First-principles data

Crystal  Space group  System  expt.  Functional  Calculated band gap E_g [eV]
rhombohedral SbTe3  R3m  pressure: 2 GPa  -  GGA-PBE  0.00
cubic Al4Sb3As  P-43m  -  -  GW (G₀W₀@PBE)  1.30
SnGeTe2  R-3m  +2.25% shear strain between [1-100] and [0001]  -  B3LYP  0.71
LiZn  I41/amd  -  -  PBE+D3(BJ)  0.00
rhombohedral AlGa2InO6  R3  under biaxial strain of +0.5% in the (0001) plane  -  PBE0@PBE  4.58
monoclinic GeSiN2O  Cm  under biaxial strain of -2.4% in the (001) plane  -  GGA-PBE  4.13
hexagonal HfSiC2  P6_3mc  -  -  HSE06@PBE  1.81
orthorhombic Cd2Mg2S3Se  Cmmm  under biaxial strain of +1% in the (010) plane  -  GGA-PBE  0.00
Ga2AlN3  Cm  -  Ga2AlN3 (alloy, P63mc): band gap 4.09 eV (film, photoluminescence peak)  SCAN  3.13
InGaNSb  Pmm2  -  -  r2SCAN+D3(BJ)  0.00
trigonal SnHf2O6  P-3m1  in the Hf2TiO6 lattice  -  GGA-PBE  3.26
Y2Mg3Ag5  Amm2  on the lattice of Y2Mg3Cd5  -  r²SCAN  0.00